DFT results

Task: estimate the r²SCAN+rVV10 result for BaGeAs2 (I-42d) (at 300 kelvin).
Answer: lattice thermal conductivity (a) 0.94 W/(m K), lattice thermal conductivity (b) 0.94 W/(m K) and lattice thermal conductivity (c) 0.57 W/(m K)

Q: What does DFT (r2SCAN) give for Ba8Zr3Sb4O24 (I4/mmm) (at 600 kelvin)?
A: The lattice thermal conductivity (a) is 2.3 W/(m K), the lattice thermal conductivity (b) is 2.3 W/(m K) and the lattice thermal conductivity (c) is 2.1 W/(m K).

Q: What does DFT (r2SCAN) give for MgZn2Se3 (Cc) (at 600 kelvin)?
A: The lattice thermal conductivity (a) is 5.3 W/(m K), the lattice thermal conductivity (b) is 4.8 W/(m K) and the lattice thermal conductivity (c) is 5.3 W/(m K).

In the lab, PtS2 (P-3m1) shows a thermal conductivity of 85.6 W/(m K) (film, 4 nm, in the basal plane, 295 K, optothermal Raman).
Task: estimate the r²SCAN+rVV10 result for PtS2 (R-3m) (at 300 kelvin).
Answer: lattice thermal conductivity (a) 130 W/(m K), lattice thermal conductivity (b) 130 W/(m K) and lattice thermal conductivity (c) 1.6 W/(m K)

Q: What does r²SCAN+rVV10 give for FeIn2Se4 (I-42m) (at 300 kelvin)?
A: The lattice thermal conductivity (a) is 5.3 W/(m K), the lattice thermal conductivity (b) is 5.3 W/(m K) and the lattice thermal conductivity (c) is 5.2 W/(m K).

Task: estimate the DFT (r2SCAN) result for NaScSi2O6 pyroxene (at 600 kelvin).
Answer: lattice thermal conductivity 2.9 W/(m K), isotopically pure lattice thermal conductivity 2.9 W/(m K), lattice thermal conductivity in 100 nm grains 2.6 W/(m K), lattice thermal diffusivity 0.90 mm²/s, isochoric heat capacity 3.19 MJ/(m³ K) and heat capacity weighted anharmonic linewidth percent of frequency 4.4

Q: What does DFT (r2SCAN) give for CrSi2-type TaGe2 (at 600 kelvin) (remark: metallic, and in good metals electrons carry most of the heat; by r2SCAN, their part is 17 W/(m K) at 300 K; the lattice part leaves out scattering by electrons, so may be too high)?
A: The lattice thermal conductivity is 4.3 W/(m K), the isotopically pure lattice thermal conductivity is 4.4 W/(m K), the lattice thermal conductivity in 100 nm grains is 3.2 W/(m K), the lattice thermal diffusivity is 1.7 mm²/s, the isochoric heat capacity is 2.55 MJ/(m³ K) and the heat capacity weighted anharmonic linewidth percent of frequency is 1.1.

Task: estimate the r²SCAN+rVV10 result for SnSiS3 (P2_1/c) (at 300 kelvin).
Answer: lattice thermal conductivity (a) 0.78 W/(m K), lattice thermal conductivity (b) 0.97 W/(m K) and lattice thermal conductivity (c) 2.3 W/(m K)

Task: estimate the r²SCAN+rVV10 result for Pt2Te3 (R-3m) (at 600 K) (remark: metallic, and in good metals electrons carry most of the heat; by r2SCAN, their part is 27 W/(m K) at 300 K; the lattice part leaves out scattering by electrons, so may be too high).
Answer: lattice thermal conductivity 4.8 W/(m K), isotopically pure lattice thermal conductivity 4.9 W/(m K), lattice thermal conductivity in 100 nm grains 3.7 W/(m K), lattice thermal diffusivity 2.8 mm²/s, isochoric heat capacity 1.71 MJ/(m³ K) and heat capacity weighted anharmonic linewidth percent of frequency 1.3

Q: What does r²SCAN+rVV10 give for Cs6K3GaSb4 (P63/mmc) (at 300 K)?
A: The lattice thermal conductivity (a) is 0.53 W/(m K), the lattice thermal conductivity (b) is 0.53 W/(m K) and the lattice thermal conductivity (c) is 0.44 W/(m K).

Task: estimate the DFT (r2SCAN) result for Li2PdP2O7 (Imma) (at 300 K).
Answer: lattice thermal conductivity 5.1 W/(m K), isotopically pure lattice thermal conductivity 5.2 W/(m K), lattice thermal conductivity in 100 nm grains 3.6 W/(m K), lattice thermal diffusivity 2.4 mm²/s, isochoric heat capacity 2.16 MJ/(m³ K) and heat capacity weighted anharmonic linewidth percent of frequency 1.7

Q: What does r²SCAN+rVV10 give for RbSn4S8 (C2/m) (at 600 kelvin) (remark: metallic, and in good metals electrons carry most of the heat; the lattice part leaves out scattering by electrons, so may be too high)?
A: The lattice thermal conductivity is 1.2 W/(m K), the isotopically pure lattice thermal conductivity is 1.2 W/(m K), the lattice thermal conductivity in 100 nm grains is 1.0 W/(m K), the lattice thermal diffusivity is 0.85 mm²/s, the isochoric heat capacity is 1.37 MJ/(m³ K) and the heat capacity weighted anharmonic linewidth percent of frequency is 6.5.

Task: estimate the DFT (r2SCAN) result for Li2Ba2US5 (C2/m) (at 600 kelvin).
Answer: lattice thermal conductivity (a) 1.1 W/(m K), lattice thermal conductivity (b) 2.0 W/(m K) and lattice thermal conductivity (c) 0.86 W/(m K)

Task: estimate the r²SCAN+rVV10 result for Sn2Se3S (Pm) (at 300 kelvin).
Answer: lattice thermal conductivity 6.7 W/(m K), isotopically pure lattice thermal conductivity 6.8 W/(m K), lattice thermal conductivity in 100 nm grains 4.2 W/(m K), lattice thermal diffusivity 4.4 mm²/s, isochoric heat capacity 1.54 MJ/(m³ K) and heat capacity weighted anharmonic linewidth percent of frequency 1.8

Task: estimate the r²SCAN+rVV10 result for Sr2SiSe4 (Ama2) (at 300 K).
Answer: lattice thermal conductivity (a) 0.63 W/(m K), lattice thermal conductivity (b) 0.66 W/(m K) and lattice thermal conductivity (c) 0.72 W/(m K)

Task: estimate the DFT (r2SCAN) result for PbSe2O5 (P21/c) (at 300 K).
Answer: lattice thermal conductivity (a) 0.72 W/(m K), lattice thermal conductivity (b) 0.76 W/(m K) and lattice thermal conductivity (c) 0.68 W/(m K)